AgCu<sub>3</sub>Ta<sub>2</sub> (P3m1)
functional: GGA-PBEsol
DOS near E<sub>F</sub> (about ±0.4 eV): 0.564 states/eV per atom

SiSn (Cm), neutral Si-on-Sn antisite (site 3 of 5), 30-atom cell, Si-rich
functional: MACE-MPA-0 (machine-learned potential)
E<sub>f</sub>: 0.35 eV

hcp nickel (P6<sub>3</sub>/mmc), (10-10)-oriented surface, film thickness 8.5 Å
functional: r2SCAN+rVV10
remark: doubtful: it includes the strain energy of another functional's geometry
surface energy: 2.46 J/m^2
lab value: Ni (Fm-3m): mean surface energy 1.73 J/m²

NbSeTe (P3m1), substitutional antimony impurity at the selenium site (Sb<sub>Se</sub>) (site 2 of 4), 25% Sb doping
functional: optB88-vdW
DOS near E<sub>F</sub> (about ±0.4 eV): 0.781 states/eV per atom

chalcopyrite copper indium selenide, (110)-oriented surface, film thickness 8.3 Å
functional: HSE
electron affinity (EA): 4.22 eV
lab value: CuInSe2 (chalcopyrite, I-42d): electron affinity 4.58 eV (300 K)

Al<sub>8</sub>Co<sub>4</sub>NiPt<sub>2</sub>Ti (Imm2)
functional: WC
DOS near E<sub>F</sub> (about ±0.4 eV): 0.542 states/eV per atom

GeSi<sub>11</sub> (P3m1), substitutional phosphorus impurity at the silicon site (P<sub>Si</sub>) (site 3 of 11), 1 in every 44 substituted
functional: MS2
remark: doubtful
total magnetic moment per cell: 0.334 Bohr magnetons
largest atomic spin magnetic moment: 0.016 Bohr magnetons

Hf<sub>3</sub>N<sub>8</sub>Sn<sub>3</sub> (R-3m)
functional: GGA-PBEsol
volume: 13.1 Å³/atom

HfO<sub>6</sub>Sr<sub>2</sub>Zr (I4/m), substitutional hydrogen impurity at the oxygen site (H<sub>O</sub>) (2-fold site), 1 in every 18 substituted
functional: GGA-PBE
theoretical max. energy gap near E<sub>F</sub>: 3.921 eV
theoretical gap between the highest occupied and lowest unoccupied levels: 0.000 eV

scandium trichloride (ScCl<sub>3</sub>), isolated sheet
functional: GGA-PBE
theoretical max. energy gap near E<sub>F</sub>: 3.929 eV
theoretical gap between the highest occupied and lowest unoccupied levels: 3.929 eV

ZrAgGe (I4/mmm)
functional: MACE-MPA-0 (machine-learned potential)
ΔH<sub>f</sub>: -0.47 eV per atom

potassium aluminium molybdate (KAlMo<sub>2</sub>O<sub>8</sub>) (P-3m1), (10-10)-oriented surface, film thickness 9.7 Å
functional: r²SCAN
remark: doubtful: it includes the strain energy of another functional's geometry
surface energy: 2.14 J/m^2

TaWS2Se2 (P-6m2), Bi substituting for Ta, 1 in 4
functional: r²SCAN
DOS near E<sub>F</sub> (about ±0.4 eV): 0.262 states/eV per atom

Ti4VCN4 (Immm), (001) surface, 7.4 Å film
functional: GGA-PBE
electron work function: 3.24 eV

BrCl<sub>5</sub>Cu<sub>6</sub> (P31m)
functional: LDA
ΔH<sub>f</sub>: -0.52 eV per atom

InSbSeTe<sub>2</sub> (R3m), isolated sheet, thickness of 3 layers
functional: PBE+D3(BJ)
remark: doubtful
electron affinity (EA): 4.93 eV

orthorhombic tridymite (silicon(IV) oxide) (C222<sub>1</sub>)
functional: GGA-PBEsol
remark: doubtful: it includes the strain energy of another functional's geometry
ΔH<sub>f</sub>: -2.77 eV per atom
lab value: SiO2 (α-quartz, P3121): formation enthalpy -911 kJ/mol, or -3.15 eV/atom (298 K)

MoSeTe<sub>3</sub>W (Pm)
functional: r2SCAN+rVV10
remark: doubtful: it includes the strain energy of another functional's geometry
ΔH<sub>f</sub>: -0.29 eV per atom

potassium lutetium sulfide (KLuS<sub>2</sub>) (C2/m), substitutional hafnium impurity at the lutetium site (Hf<sub>Lu</sub>), 11.1% Hf doping, -1.5% biaxial strain in the (10-10) plane
functional: GGA-PBEsol
a-axis length: 6.762 Å
unit-cell edge length b: 3.850 Å
lattice parameter c: 7.465 Å
⟨d<sub>NN</sub>⟩ (dopant site, 6-fold coordination): 2.580 Å
per-atom volume change ΔV/V<sub>0</sub>: -0.992 %

CdI2-type iron dibromide
functional: rVV10
volume: 25.0 Å³/atom
lab value: volume 25.63 Å³/atom (293 K, diffraction)

IrO<sub>4</sub>W (Cmmm), (010)-oriented surface, film thickness 10.0 Å
functional: GGA-PBE
DOS near E<sub>F</sub> (about ±0.2 eV): 0.411 states/eV per atom

As2Te3 (C2/m), I substituting for Te (site 2 of 3), 1 in 18
functional: LDA
remark: doubtful
substitutional energy: -0.46 eV

C15 Ir<sub>2</sub>Sc, substitutional gadolinium impurity at the scandium site (Gd<sub>Sc</sub>), 1 in every 8 substituted
functional: GGA-PBEsol
a-axis length: 7.355 Å
⟨d<sub>NN</sub>⟩ (dopant site, 16-fold coordination): 3.119 Å
per-atom volume change ΔV/V<sub>0</sub>: 1.061 %

ordered Ta<sub>0.5</sub>Nb<sub>0.5</sub>C (R-3m), neutral tantalum antisite on the niobium site (Ta<sub>Nb</sub>), 28-atom supercell, referenced to the pure elements
functional: r²SCAN
E<sub>f</sub>: -0.10 eV

BiGa<sub>2</sub>Se<sub>4</sub> (P4/nnc), neutral copper interstitial defect (Cu<sub>i</sub>), 28-atom supercell, referenced to the pure elements
functional: GGA-PBEsol
E<sub>f</sub>: 1.32 eV

ordered AlP<sub>0.6</sub>As<sub>0.4</sub> (R3m)
functional: mBJ
theoretical max. energy gap near E<sub>F</sub>: 2.091 eV
theoretical gap between the highest occupied and lowest unoccupied levels: 2.091 eV

bcc indium metal, (001)-oriented surface, film thickness 11.2 Å
functional: r²SCAN
mean nearest-neighbour (NN) spacing: 3.200 Å
slab thickness between the outermost nuclei: 9.030 Å
closest atom–atom distance: 3.199 Å

CuIn<sub>4</sub> (Ccce), (110)-oriented surface, film thickness 8.2 Å
functional: GGA-PBEsol
surface energy: 0.66 J/m^2

zinc-blende ZnO
functional: PBEsol+D3(BJ)
theoretical energy band gap: 0.52 eV
lab value: band gap 3.27 eV (zinc blende)

CoH<sub>5</sub>LiSc (P4/nmm), neutral cobalt antisite on the lithium site (Co<sub>Li</sub>), 32-atom supercell, referenced to the pure elements
functional: revPBE
remark: doubtful: it includes the strain energy of another functional's geometry
E<sub>f</sub>: 2.74 eV

delafossite CuLaO<sub>2</sub> (R-3m), (11-20)-oriented surface, film thickness 5.8 Å
functional: GGA-PBE
electron affinity (EA): 1.57 eV

Ga5AlN3P3 (P3m1), C substituting for N (next to 3 Al and 1 Ga), 1 in 9
functional: GGA-PBEsol
theoretical gap between the highest occupied and lowest unoccupied levels: 0.000 eV